Calculated properties

Within LDA, tetragonal TiReFeRh (P4mm) is found to have a density of states N(E) averaged over approximately E$_{F}$ ± 0.2 eV of 0.952 states/eV per atom, an average electron speed at the Fermi level of 2.271 10⁵ m/s and a largest local spin magnetic moment μ$_{spin}$ of 1.106 μB.
corundum-type In$_{2}$S$_{3}$ was studied in PBE0@PBE, where its computed VBM–CBM gap equals 2.06 eV. In experiments on In2S3 (β, I41/amd), the band gap is 2.0 eV.
rock-salt HfN (Fm-3m) was studied in PET-OMat-S (machine-learned potential), where its aggregate compressional wave velocity V$_{P}$ equals 5.628 km s⁻¹, its transverse wave speed c$_{T}$ in a polycrystalline solid equals 3.134 km s⁻¹ and its Debye temperature from elastic constants equals 458.3 K. Measurements on HfN (Fm-3m) find a Debye temperature of 291 K (NaCl type, 298 K, diffraction, X-ray Debye-Waller factors).
Within PBE, Cu2Te (Cmcm) is found to have a computed VBM–CBM gap of 0.00 eV. Measurements on Cu2Te (phase not stated) find an optical gap of 1.04 eV (approximate value, optical).
Within GLLB-SC, monoclinic CdSnBr$_{4}$ (C2/m) is found to have a computed VBM–CBM gap of 3.53 eV.
Within PET-OMat-S (machine-learned potential), cubic NbAs (Fm$\bar{3}$m) is found to have a formation enthalpy of -0.21 eV/atom.
Within LDA, Sc4Co7Ge6 (Im-3m) (-0.8% uniaxial strain along [111]) is found to have a density of states N(E) averaged over approximately E$_{F}$ ± 0.4 eV of 0.586 states/eV per atom, a strain energy of 0.752 meV atom⁻¹ and a uniaxial stress (tension positive) of -2.287 GPa.
Within PBEsol, orthorhombic W$_{5}$Mo$_{2}$ (Fmmm) (uniaxial [010] strain of +2.4%) is found to have a V/N of 15.7 Å^3/atom.
Within PW91, a freestanding sheet of YI$_{3}$ (with the lattice vectors of SbI$_{3}$) is found to have a conduction band minimum below the vacuum level of 3.40 eV.
orthorhombic Cu$_{5}$CoSn$_{2}$ (Pmm2) was studied in PBE, where its formation enthalpy equals 0.06 eV/atom.
orthorhombic PbZrO$_{3}$ (Amm2) was studied in LDA, where its harmonic average of the effective mass of holes over crystal directions equals 0.543 m₀.
Within PBE+D3, monoclinic In$_{2}$GaAlS$_{6}$ (Cm) (remark: doubtful: it includes the strain energy of another functional's geometry) is found to have a formation enthalpy of -0.76 eV/atom.
Within PBEsol, a sheet of SnMoS4 is found to have a density of states N(E) averaged over approximately E$_{F}$ ± 0.2 eV of 0.383 states/eV per atom.
orthorhombic ordered Hf$_{0.5}$Ti$_{0.5}$O$_{2}$ (Pmmn) (external pressure of 4 GPa) was studied in PBEsol, where its computed VBM–CBM gap equals 2.26 eV. Measurements on Hf0.5Ti0.5O2 (orthorhombic, Pbcn) find an optical gap of 3.42 eV (film, annealed, indirect allowed transition, XPS Hf:Ti 0.38:0.62, optical absorption).
Within PBE, Hf2Ti3VN6 (Cm) (remark: doubtful: it includes the strain energy of another functional's geometry) is found to have a formation enthalpy of -1.60 eV/atom.
trigonal CaBe$_{2}$As$_{2}$ (P$\bar{3}$m1) (uniaxial [0001] strain of +2%, laterally clamped) was studied in r2SCAN, where its average nearest-neighbor distance ⟨d$_{NN}$⟩ equals 2.463 Å, its shortest Ca–X distance (X in the first shell) equals 2.975 Å and its longest Ca bond length in the first coordination shell equals 2.975 Å.
Within PBE, AlB2-type TaB2 (P6/mmm) (+0.75% biaxial strain in the (0001) plane) is found to have a V/N of 9.3 Å^3/atom. When unstrained TaB2 (P6/mmm) is measured, the volume is 8.98 Å³/atom (diffraction).
cubic ordered Mg$_{0.75}$Zn$_{0.25}$S (Pm$\bar{3}$m) (external pressure of 6 GPa) was studied in PBEsol, where its V/N equals 15.9 Å^3/atom.
Within PBE, Mn2FePd9 (P4/mmm) is found to have a V/N of 15.0 Å^3/atom.
Within PBEsol, orthorhombic YScInN$_{3}$ (Imm2) (biaxial ε$_{∥}$ = -2.4%, (001) plane) is found to have a strain energy of 19.07 meV atom⁻¹ and a ⟨σ$_{∥}$⟩ (tension positive) of -9.934 GPa.
Within PBE, monoclinic CaLa$_{2}$HfO$_{6}$ (P2$_{1}$/c) (remark: doubtful) is found to have a harmonic average of the effective mass of holes over crystal directions of 2.696 m₀.
Within LDA, ThRh3 (Pm-3m) is found to have a bulk elastic modulus of 209 GPa.
hexagonal Y$_{3}$Ni$_{13}$B$_{2}$ (P6/mmm) was studied in PBE, where its net spin moment equals 0.01 Bohr magnetons per atom. When Y3Ni13B2 (phase not stated) is measured, the saturation moment per atom is 0.0139 μB (5 K, in 5 T, weak ferromagnetism).
Within PBE, rhombohedral PtNi$_{3}$Si$_{4}$ (R3) is found to have a density of states N(E) averaged over approximately E$_{F}$ ± 0.2 eV of 0.407 states/eV per atom.